Task: estimate the MS-PBEl result for orthorhombic Sc4As3S in Cmmm (remark: doubtful: it includes the strain energy of another functional's geometry).
Answer: formation energy -1.57 eV per atom

Task: estimate the MACE-MPA-0 (machine-learned potential) result for Rb2CdGeS4 in I-4 (remark: without LO-TO splitting).
Answer: highest zone-center phonon 337 cm⁻¹

Q: What does WC give for cubic lithium nitride in Pm-3m (under uniaxial strain of +1% in the [001] direction)?
A: The energy relative to the unstrained cell is 0.489 meV/atom and the uniaxial stress, positive in tension is 1.044 GPa.

Q: What does optB86b-vdW give for orthorhombic ordered BeHgS0.5Te1.5 in Pmm2 ((001) plane strained biaxially by -3%)?
A: The calculated band gap is 0.00 eV.

Task: estimate the mBJ result for In2Ti2O7 in C2/m (-2% biaxial strain in the (001) plane).
Answer: calculated band gap 4.38 eV

Q: What does LDA give for tetragonal FeIr2Rh in I-4m2 (remark: doubtful)?
A: The formation energy is -0.05 eV per atom.

Q: What does DSH give for monoclinic GeSe2O6 in P2_1/c?
A: The calculated band gap is 7.64 eV.
Measurements on GeSe2O6 (P21/c) find a band gap of 5.27 eV (powder, optical diffuse reflectance).

Task: estimate the r2SCAN result for trigonal GaBNSb in P3m1 (remark: doubtful).
Answer: Drude plasma energy (mean over directions) 2.704 eV, Drude plasma energy (along c) 1.966 eV and resistivity times mean free path, ρλ (along c) 78.94 10⁻¹⁶ Ω m²

Q: What does HISS give for B19 MoRh (under uniaxial strain of +1.2% in the [010] direction)?
A: The calculated band gap is 0.00 eV.
In the lab, unstrained MoRh (phase not stated) shows a band gap of 0 eV (a metal, no gap).

Q: What does r2SCAN give for tetragonal ordered Mg0.25Cd0.75Te in I-42m?
A: The lattice constant a is 6.534 Å, the lattice constant c is 13.07 Å, the density is 5.191 g/cm³ and the mean distance to the nearest neighbour is 2.813 Å.

Task: estimate the HSE06 result for Zn2Cd3SSe4 in Imm2 (-0.75% biaxial strain in the (001) plane).
Answer: calculated band gap 1.83 eV

Task: estimate the PBEsol result for orthorhombic Sn2PbZnSeTe3 in Amm2.
Answer: shear modulus (Hill average) 18.59 GPa, Young's modulus (Hill average) 47.06 GPa, highest zone-centre vibration of the computed cell 153.4 cm⁻¹, energy of mixing from Pb3ZnSeTe3 and Sn3ZnSeTe3 in the Amm2 structure -3.430 meV/atom, Poisson's ratio (Hill average) 0.266 and longitudinal speed of sound in a polycrystal 2.922 km/s

Task: estimate the PBEsol result for ZrTiCo2Cu2In2 in P-4m2 (-1.6% biaxial strain in the (110) plane).
Answer: lowest optical phonon at the zone centre (negative if imaginary) 49.01 cm⁻¹

Q: What does MGGAC give for rhombohedral ordered Mg0.5Hg0.5O in R-3m?
A: The hole mass (harmonic mean over directions) is 1.344 m_e.

Task: estimate the HSE06 result for tetragonal La2PtO2 in I4/mmm.
Answer: calculated band gap 1.47 eV

Task: estimate the PBEsol result for tetragonal Hf3Co in P4/mmm.
Answer: mean Fermi velocity 3.102 10⁵ m/s